Calculations on Al1 Ga1 In1 Sb3 (Imm2) with DFT (r2SCAN) yield a cell volume per atom of 31.1 Å^3/atom. With hybrid DFT (HSE06), we obtain for Co3 Nb2 Ni3 (C222) a cell volume per atom of 12.5 Å^3/atom. Calculations on HfAu (P4/nmm) with DFT (LDA) yield a cell volume per atom of 18.1 Å^3/atom. Calculations on Pb1 S1 Sn2 Te2 (Cm) with PET-OMat-S (machine-learned potential) yield a cell volume per atom of 31.2 Å^3/atom. With HISS, we obtain for Ca1 Sn2 (P2₁/m) a cell volume per atom of 27.7 Å^3/atom. Calculations on Pb1 V5 (Cmmm) with DFT (r2SCAN) yield a cell volume per atom of 14.8 Å^3/atom. Calculations on Mg2STe (R3m) with DFT (r2SCAN) yield a cell volume per atom of 27.8 Å^3/atom. Calculations on As1 Bi1 Ca2 K2 (P4mm) with DFT (r2SCAN) yield a cell volume per atom of 37.0 Å^3/atom. Calculations on Fe1 Ni4 Pt1 (P2/m) with PET-OMat-S (machine-learned potential) yield a cell volume per atom of 11.8 Å^3/atom. With DFT-PBEsol, we obtain for W2Ag2CuAl3 (P4mm) a cell volume per atom of 15.0 Å^3/atom. With DFT-PBEsol, we obtain for O7 Ta1 Ti3 (C222₁) a cell volume per atom of 10.4 Å^3/atom. With BEEF-vdW, we obtain for Ge4 S2 Se5 Te1 (P3m1) a cell volume per atom of 25.0 Å^3/atom. With DFT (LDA), we obtain for Hf2 N1 Zr1 (Immm) a cell volume per atom of 16.7 Å^3/atom. Calculations on Sc2YAl2N5 (R3m) with r²SCAN0 yield a cell volume per atom of 10.6 Å^3/atom. Calculations on Al1 As1 Ni6 (P4/mmm) with N12 yield a cell volume per atom of 10.9 Å^3/atom. With MACE-MPA-0 (machine-learned potential), we obtain for tetragonal manganese mononitride (-3% uniaxial strain parallel to [110]) (remark: doubtful) a cell volume per atom of 8.9 Å^3/atom. Calculations on C1 Si7 (P4̄m2) ((001) biaxial strain, ε = -0.5%) with GFN1-xTB (tight binding) yield a cell volume per atom of 18.7 Å^3/atom. Calculations on Ni3 Y1 Zn2 (P6/mmm) with DFT (LDA) yield a cell volume per atom of 13.7 Å^3/atom. Calculations on Cu1 Ga2 Sn1 Sr1 (Imm2) with DFT (r2SCAN) yield a cell volume per atom of 21.5 Å^3/atom. With MACE-MPA-0+D3(BJ) (machine-learned potential), we obtain for tin sesquioxide (C2/m) a cell volume per atom of 15.0 Å^3/atom. Calculations on Mg2 S4 Se1 Zn3 (I4̄m2) with DFT (LDA) yield a cell volume per atom of 20.5 Å^3/atom. With GFN1-xTB (tight binding), we obtain for In5 P4 Sb1 (R3m) a cell volume per atom of 27.9 Å^3/atom. Calculations on Pb6HfO8 (Fm-3m) with DFT (LDA) yield a cell volume per atom of 17.2 Å^3/atom. With optPBE-vdW, we obtain for AgTlI2 (I4/mcm) (at 1 GPa) a cell volume per atom of 33.9 Å^3/atom. Experiment gives AgTlI2 (I4/mcm) at ambient pressure a volume of 33.30 Å³/atom (diffraction).